Calculated properties

r²SCAN predicts that Sc4PtSb4 (P-43m) has a bulk modulus of 81 GPa.
r²SCAN gives GeTe (P2_13) a bulk modulus of 16 GPa. In the lab, GeTe (rhombohedral, R3m) shows a bulk modulus of 38.7 GPa (ceramic, 300 K, derived from ultrasonic sound velocities).
r²SCAN predicts that Cr3GeC6Te2 (P-6m2) has a volume of 17 Å³/atom.
r²SCAN predicts that a neutral N vacancy in Zr15WO9N16 (R3) has a change of the net moment by a vacancy of 0.98 μB.
r2SCAN+rVV10 gives PdGaGeIrTe2 (P2_1/c) a formation energy of -0.4 eV/atom.
PBEsol gives CsLaOs4Si4 (P4/mmm) a magnetic moment of 0.0 μB/atom.
HSE06, as a correction to r2SCAN predicts that Mg2ZnO3 (001) (Immm) has an ionisation energy by HSE06 of 5.87 eV and an electron affinity by HSE06 of 1.11 eV.
r²SCAN gives Sc2ZrTlP2S2 (P6_3/mmc) a shear modulus of 45 GPa and a Young's modulus of 114 GPa.
r²SCAN gives ZrOsB (20-21) (P-62m) a surface energy of 2.9 J/m2.
HSE06 predicts that Y15CuTi15WO56 (R-3m) has a theoretical band gap of 1.9 eV.
r²SCAN predicts that Mn6AlSi (112) (P4/mmm) (slab: large) has an adsorption energy of H by r2SCAN of -0.81 eV, an adsorption energy of N by r2SCAN of -0.89 eV and an adsorption energy of H less that of N by r2SCAN of 0.08 eV.
r²SCAN gives ThCoAsN (P4/nmm) (remark: the magnetic order is undecided) a largest atomic moment of 0.68 μB, a magnetisation of 0.11 T, a size of the spin polarisation at Fermi level of 33 % and a lead of parallel spins over the best other order of -0.1 meV per magnetic atom.